We ran r2SCAN meta-GGA on Na4K2I5Cl in C2/m and found that its theoretical direct band gap is 4.220 eV.
When NaTaI6 in C2/m is calculated with MGGAC, the theoretical direct band gap is 1.533 eV.
When BrCdCl2Rb in P4/mmm, no. 123 is calculated with TASK, the theoretical direct band gap is 3.554 eV.
When AgAsF4 in Pmn21, no. 31 (on the lattice of AgSbF4) is calculated with HSE06@PBE, the theoretical direct band gap is 3.942 eV.
When PbO (P4/nmm) is measured, the smallest direct gap is 2.84 eV (300 K, optical absorption). We ran optB88-vdW on lead monoxide in P63mc, no. 186 and found that its theoretical direct band gap is 1.799 eV.
When Sr4GeSeBr2 in P2/m is calculated with PBE0, the theoretical direct band gap is 1.129 eV and the median energy of optical excitations is 4.729 eV.
When AlCaCuS3 in Cmcm, no. 63 is calculated with r2SCAN meta-GGA, the theoretical direct band gap is 1.688 eV.
We ran DD-RSH-CAM on C2H8ClNOGe in P-1 (at 1.5 GPa) and found that its theoretical direct band gap is 7.824 eV.
We ran r2SCAN-L on AgO2Rb5Se in P4/mmm, no. 123 (on the lattice of Rb5AgO2Te) and found that its theoretical direct band gap is 1.350 eV.
We ran GW (G0W0@HSE06) on Al2GeSe in I-42d, no. 122 (at 4 GPa) and found that its theoretical direct band gap is 2.132 eV.
We ran ωB97X on AgB2CuSe4 in I-4, no. 82 (+1% biaxial strain in the (001) plane) and found that its theoretical direct band gap is 6.991 eV.
In experiments on unstrained PbSe0.5S0.5 (alloy, Fm-3m), the band gap is 0.33 eV (300 K). We ran HSE06 hybrid DFT on ordered PbSe0.5S0.5 in P4/mmm, no. 123 (+4.5% shear strain between [001] and [110]) and found that its theoretical direct band gap is 0.546 eV, its E_strained − E_unstrained is 3.540 meV per atom and its τ is 0.900 GPa.
When Nb2S10Sn3 in C2/m, no. 12 (+4.5% shear strain between [010] and [100]) is calculated with r2SCAN+D3(BJ), the theoretical direct band gap is 0.568 eV.
We ran HSE06 hybrid DFT on HgPbSe2 in I-42d, no. 122 and found that its theoretical direct band gap is 1.982 eV and its directionally averaged hole effective mass (harmonic mean) is 0.845 m0.
We ran rev-vdW-DF2 on GeMg2O4Pb in Pmm2, no. 25 and found that its theoretical direct band gap is 0.220 eV.
When C8H4N2Se2 in P21/c is calculated with DFT-LDA, the theoretical direct band gap is 2.745 eV.